First-principles data

WMoSe4 in P-6m2; PBE+D3(BJ); volume: 19.8 Å³/atom
CsO in Immm; GLLB-SC; hole mass (harmonic mean over directions): 1.658 m_e
ZrNi$_6$Ge$_3$Si$_3$ in P-6m2; PET-OMat-S (machine-learned potential) (remark: without LO-TO splitting); top optical phonon: 411 cm-1
InGaAsP in Cm, biaxial ε$_∥$ = -1%, (010) plane; SCAN; hole mass (harmonic mean over directions): 0.130 m_e
VNbCB in R3m, [0001] axis strained by +3%, remaining dimensions unchanged; PW91; density of states within about 0.2 eV of the Fermi level: 0.515 states/eV per atom; mean Fermi velocity: 3.440 10⁵ m/s; energy relative to the unstrained cell: 11.83 meV/atom; uniaxial stress, positive in tension: 11.81 GPa
YPtZn in I4mm; PBEsol; lattice constant a: 3.508 Å; lattice constant c: 9.052 Å; density: 10.42 g/cm³; mean distance to the nearest neighbour: 2.794 Å; shortest distance from Y to its first shell of neighbours: 2.820 Å; longest distance from Y to its first shell of neighbours: 3.010 Å
wurtzite SiC, initial structure: wurtzite; GFN1-xTB (tight binding); energy relative to the P63mc (form 1) structure: 19.63 meV/atom
CoNi$_3$Si$_8$ in Cmmm, biaxial ε$_∥$ = -0.5%, (001) plane; WC; density of states within about 0.4 eV of the Fermi level: 0.196 states/eV per atom; energy relative to the unstrained cell: 0.605 meV/atom; mean in-plane stress, positive in tension: -1.595 GPa
rhombohedral Sb, biaxial ε$_∥$ = +1%, (0001) plane; SCAN; volume: 30.3 Å³/atom; vs experiment: unstrained Sb (R-3m): volume = 30.20 Å³/atom (diffraction)
La$_2$Au$_4$CdGe in R-3m; SevenNet-l3i5 (machine-learned potential) (remark: doubtful: it relaxed to a cell whose proportions differ from the given one's by over 8%); elastic constant C44: 4.99 GPa
MoAg in Cmmm; PBEsol; density of states within about 0.2 eV of the Fermi level: 0.671 states/eV per atom; shear modulus (Hill average): 58.02 GPa; Young's modulus (Hill average): 158.4 GPa
Si$_5$GeP$_8$ in Cc; PBE; mean electron mass: 0.40 m_e
NbVO$_5$ in Cm, under 8 GPa pressure; PBE; mean electron mass: 1.24 m_e
NiCu in Cmmm; MACE-MPA-0 (machine-learned potential); energy relative to the CuPt type structure: 52.82 meV/atom
MgBe$_2$As$_2$ in P-3m1; r2SCAN; calculated smallest direct gap: 2.886 eV
ScGa3O6 in R3; SevenNet-l3i5 (machine-learned potential); energy of formation: -2.23 eV/atom